Calculated properties

orthorhombic-I HfO2 in Pbca, under biaxial strain of +0.8% in the (001) plane by DFT (PBEsol) → average volume per atom 11.4 Å3/atom; vs observed: unstrained HfO2 (Pbca): volume 11.04 Å³/atom (diffraction)
FeSe in P4/nmm, uniaxially strained by +3% along [110], zero transverse strain by rev-vdW-DF2 (remark: doubtful) → lowest Γ-point phonon frequency excluding acoustic modes (imaginary reported as negative) 140.2 1/cm
BiO4Sb in Cmmm by DFT (PBE) → hole effective mass m_h* harmonically averaged over directions 0.704 m0
ordered In0.5Ga1.5O3 in Cm by GFN1-xTB (tight binding) → average volume per atom 11.9 Å3/atom